Simulation summary

According to DFT (PBEsol), a (10$\bar{1}$0)-oriented film of In$_2$Sr (about 9 Å thick, with Bi for the outermost In) (remark: doubtful) has a near-Fermi-level density of states (DOS, window half-width ≈ 0.2 eV) of 0.363 states/eV per atom. According to PBE+D3(BJ), a two-dimensional (2D) nanosheet of monoclinic In$_4$Te$_2$SeS (Cm) (2 layers) has a cleaving energy of 0.3 J/m². At the optB88-vdW level, the (100) surface of beta-Ga2O3 (C2/m) (17.9 Å film) shows a conduction band minimum below the vacuum level of 5.1 eV. Experiment gives it an electron affinity of 4 eV (single crystal, (100) face, photoemission spectroscopy). According to DFT (r2SCAN), the L10 PtNi (110) surface (P4/mmm) (9.5 Å film) has a workfunction of 5.2 eV. At the HSE06@PBE level, a (110)-oriented film of InP (indium monophosphide) (about 10 Å thick) shows a theoretical energy band gap of 1.7 eV. According to DFT (PBEsol), H-phase AlTi$_2$C has a near-Fermi-level density of states (DOS, window half-width ≈ 0.4 eV) of 0.388 states/eV per atom. According to MACE-MPA-0 (machine-learned potential), Cu incorporated on the Ni sublattice in hexagonal Ni$_3$Mn$_3$AsP$_2$ (P$\bar{6}$) (1 in 9) (remark: not the ground state) has a substitution energy of 1.0 eV. At the B3LYP level, the trigonal GaInAsSb (11$\bar{2}$0) surface (P3m1) (10.7 Å film) shows a theoretical energy band gap of 1.7 eV. At the revPBE+D3(BJ) level, orthorhombic Sn$_3$PbO$_4$ (Pmm2) shows a theoretical energy band gap of 0.2 eV. At the MACE-MPA-0 (machine-learned potential) level, hexagonal disilver oxide shows a ΔE$_f$ of -0.1 eV per atom. In the lab, Ag2O (Pn-3m) shows a formation enthalpy of -31.1 kJ/mol (298.15 K). At the PBE+D3(BJ) level, the hexagonal AgCaP (10$\bar{1}$0) surface (P$\bar{6}$2m) (12.0 Å film) shows a theoretical energy band gap of 0.0 eV. At the DFT (PBE) level, the B2 ruthenium monoaluminide (110) surface (4.2 Å film) shows a near-Fermi-level density of states (DOS, window half-width ≈ 0.2 eV) of 1.482 states/eV per atom. According to DFT (r2SCAN), a neutral S vacancy defect (next to 3 Mg and 1 Zn) in rhombohedral ZnCdMg$_2$S$_4$ (R3m) (32-atom cell, from the pure elements) has a ΔE$_f$ of 4.4 eV. At the PET-OMAD-S (machine-learned potential) level, a two-dimensional (2D) nanosheet of ordered PbTe$_{0.5}$Se$_{0.5}$ (remark: doubtful: the cell and its end members may not have kept one structure) shows a mixing enthalpy ΔH$_{mix}$ with respect to PbSe and PbTe in the same 2D structure of 18.46 meV atom⁻¹. According to DFT (PBE), the trigonal GaNbC$_2$ (11$\bar{2}$0) surface (P$\bar{3}$m1) (7.0 Å film) has a workfunction of 4.3 eV. At the DFT (PBEsol) level, the orthorhombic CuSrO$_2$ (001) surface (4.0 Å film) shows a conduction band minimum below the vacuum level of 3.9 eV. At the DFT (PBE) level, the monoclinic Hf$_3$CN$_2$ (100) surface (C2/m) (14.6 Å film) shows a workfunction of 3.4 eV. At the PET-MAD-S 1.6+D3(BJ) (machine-learned potential) level, the chalcopyrite copper thiogallate (110) surface (I$\bar{4}$2d) (7.6 Å film) shows a specific surface energy of 0.7 J/m². According to WC, Ga incorporated on the Fe sublattice in cubic NiFeV$_6$ (Pm$\bar{3}$) (1 in 4) has a near-Fermi-level density of states (DOS, window half-width ≈ 0.4 eV) of 1.130 states/eV per atom. According to DFT (LDA), the (110) surface of PbGe (F-43m) (13.7 Å film) (remark: doubtful) has a near-Fermi-level density of states (DOS, window half-width ≈ 0.2 eV) of 0.259 states/eV per atom. According to optB88-vdW, a neutral Nb vacancy defect in B1 columbium carbide (54-atom cell, Nb-rich) (remark: doubtful: it includes the strain energy of another functional's geometry) has a ΔE$_f$ of 4.1 eV. At the DFT (r2SCAN) level, CaBaZr2O6 (Amm2) (remark: doubtful) shows a harmonic mean of the directional hole effective masses of 2.211 m_e. According to DFT (PBE), cubic Ni$_2$Y (Fd$\bar{3}$m) has a near-Fermi-level density of states (DOS, window half-width ≈ 0.4 eV) of 0.715 states/eV per atom. At the PBE+D3(BJ) level, La incorporated on the Hf sublattice in monoclinic SnHfS$_2$Se$_2$ (Pm) (1 in 4) shows a substitution energy of 0.0 eV. At the DFT (LDA) level, ZrSnGeSiO8 (Imm2) shows an effective mass of electrons of 0.34 m_e. At the PET-OMat-S (machine-learned potential) level, monoclinic PbSnSi$_4$C$_3$Ge$_3$ (Cm) shows a bulk modulus of 87 GPa. According to WC, tetragonal TiZrHfGeO$_8$ (I$\bar{4}$) (remark: doubtful: it includes the strain energy of another functional's geometry) has a mixing enthalpy with respect to I$\bar{4}$ HfZrTi$_2$O$_8$ and I$\bar{4}$ HfZrGe$_2$O$_8$ of -7.862 meV atom⁻¹. According to DFT (PBEsol), TiPtSi2 (Pmn21) has a mean atomic volume of 15 Å^3/atom. At the MACE-MPA-0+D3(BJ) (machine-learned potential) level, rhombohedral AlInSc$_2$O$_6$ (R3) shows a ΔE$_f$ of -3.1 eV per atom. According to DFT (PBEsol), the wurtzite magnesium monoxide (11$\bar{2}$0) surface (13.2 Å film) has a specific surface energy of 1.5 J/m². When MgO (Fm-3m) is measured, the mean surface energy is 1 J/m² (298 K, in vacuum). At the revPBE+D3(BJ) level, the rutile tin(IV) oxide (001) surface (8.1 Å film) shows a theoretical min. direct gap of 0.391 eV. In experiments on bulk SnO2 (P42/mnm), the band gap is 3.6 eV (bulk). At the DFT (PBE) level, a neutral P interstitial in Al5PAs4 (R3m) (30-atom cell) (remark: doubtful) shows a net spin magnetisation per cell of 0.421 Bohr magnetons and a largest single-site spin moment (m$_{max}$) of 0.050 Bohr magnetons.